First-principles data

compound & space group & method & theoretical energy gap [eV] & experiment \\
\hline
KV2Br6 & R3 & r²SCAN+U & 0.45 & - \\
K5As2O4(N3)3 & P1 & DFT-LDA & 3.83 & - \\
CsCuTiSe$_3$ & Cmcm & r²SCAN+rVV10 & 0.00 & - \\
La$_3$PtSi$_6$ & Cmcm & r2SCAN meta-GGA & 0.00 & - \\
NaScSe2 & R-3m & HSE06 hybrid DFT & 2.21 & - \\
Ta$_2$WB$_2$P$_2$ & P6$_3$/mmc & r2SCAN meta-GGA & 0.00 & - \\
RbAgF$_4$ & I4/mcm & PBE0 & 5.00 & - \\
Al$_3$CrO$_6$ & P$\bar{1}$ & r²SCAN+U & 4.00 & - \\
Cs2PdBr6 & I4/mmm & HSE06 hybrid DFT & 1.20 & Cs2PdBr6 (Fm-3m): band gap 1.58 eV (single crystal, diffuse reflectance) \\
Li$_2$CaSiSe$_4$ & I$\bar{4}$ & HSE06 hybrid DFT & 3.63 & - \\
LiCuMnS2 & Fdd2 & HSE06 hybrid DFT & 2.97 & - \\
Cs$_2$CaFe(CN)$_6$ & Fm$\bar{3}$m & r2SCAN meta-GGA & 4.43 & - \\